DFT results

trigonal Zn₈SeTe₇ [P3m1, #156], -1% biaxial strain in the (10-10) plane / DFT-PBEsol / atomic volume: 26.9 A^3/atom
CaS2 [I4/mcm] / DFT-HSE06 / calculated direct band gap: 3.093 eV
cubic V [Im3̄m, #229], started as bcc / DFT-PBEsol / incompressibility: 198 GPa; vs lab value: bulk modulus = 162 GPa
monoclinic PdKCs₂Cl₅F [Cm, #8] / SevenNet-l3i5 (machine-learned potential) / softest optical mode frequency at q = 0 (negative if unstable): 37.40 cm-1
chalcopyrite GaCuSe₂ [I4̄2d, #122], at 1 GPa / PET-OMAD-S (machine-learned potential) (remark: without LO-TO splitting) / highest Γ-point phonon frequency: 245 cm-1; vs lab value: GaCuSe2 (chalcopyrite, I-42d) at ambient pressure: highest zone-centre phonon = 273 cm⁻¹ (single crystal, E mode, Raman)
monoclinic TiHfSe₄ [C2/m, #12], on the lattice of HfSnSe4 / r²SCAN+rVV10 (remark: without LO-TO splitting) / highest Γ-point phonon frequency: 246 cm-1
orthorhombic SnCuLaS₃ [Ama2, #40] / PET-OMat-S (machine-learned potential) / incompressibility: 29 GPa
trigonal Sn₃HfS₇Se [P3m1, #156] / rVV10 (remark: without LO-TO splitting) / highest Γ-point phonon frequency: 330 cm-1